PuCsCO5 (P63/mmc, No. 194) / r²SCAN / volume 17 Å³ per atom
Co4Zr3Ge2Si2 (Immm, No. 71) / HISS / volume 14 Å³ per atom
BiRuNaSbO6 (R3, No. 146), +1.2% (0001) biaxial strain / GGA-PBEsol / volume 13 Å³ per atom
ordered Hg0.25Cd0.75Se0.25Te0.75 (Cm, No. 8) / PET-OMAD-S+D3(BJ) (machine-learned potential) / volume 32 Å³ per atom
AuMn4C2As (P-6m2, No. 187) / r²SCAN / volume 12 Å³ per atom
ordered Ga0.5Al0.5P0.25As0.75 (P3m1, No. 156), uniaxial strain ∥ [0001]: +2% / HSE06 / volume 23 Å³ per atom
Lu2MgB6 (P6/mmm, No. 191), ordering with P6/mmm symmetry, 33% of pairs unlike / GGA-PBEsol / volume 10 Å³ per atom
AuNa2K3O2Te (P-4m2, No. 115) / MACE-MPA-0 (machine-learned potential) / volume 27 Å³ per atom
Ga6Ba5 (P-6m2, No. 187) / GGA-PBEsol / volume 29 Å³ per atom
Cd2Ta5C3 (R-3m, No. 166) / GGA-PBEsol / volume 14 Å³ per atom
AlPd7 (I4/mmm, No. 139), +1.6% (001) biaxial strain / GFN1-xTB (tight binding) / volume 15 Å³ per atom
In4NSb3 (I222), at 4 GPa / PET-OMat-S (machine-learned potential) / volume 23 Å³ per atom
Co2Se3 (P21/m) / r²SCAN / volume 17 Å³ per atom
TiAl2N3 (Cmmm, No. 65) / r²SCAN / volume 9 Å³ per atom
Al3RuNi (Cmcm, No. 63) / PET-OMat-S (machine-learned potential) / volume 13 Å³ per atom
ordered Rb0.5Na0.5PbBi (P3m1, No. 156) / GGA-PBEsol / volume 37 Å³ per atom
GaHf2N (R3m, No. 160) / MACE-MPA-0 (machine-learned potential) / volume 16 Å³ per atom
ScNiZnAl (F-43m) / mBEEF / volume 15 Å³ per atom
C13H10N4S5 (C2, No. 5), at 1 GPa / PET-OMat-S+D3(BJ) (machine-learned potential) / volume 11 Å³ per atom
alpha-carbon monoxide (P213, No. 198) / HSE06+D3 / volume 22 Å³ per atom
Co5Fe3Mn2 (P4/mmm, No. 123), at 6 GPa / MEAM (force field) / volume 11 Å³ per atom
CH2ClI (Pna21, No. 33), +1% (001) biaxial strain / HSE06+D3(BJ) / volume 20 Å³ per atom; vs observed: unstrained CH2ClI (Pna21): volume 20.71 Å³/atom (180 K, diffraction)
Ni9ScMg2 (R-3m, No. 166), +1% (0001) biaxial strain / GGA-PBEsol / volume 13 Å³ per atom
HfZr2PtSe8 (C2/m) / rev-vdW-DF2 / volume 24 Å³ per atom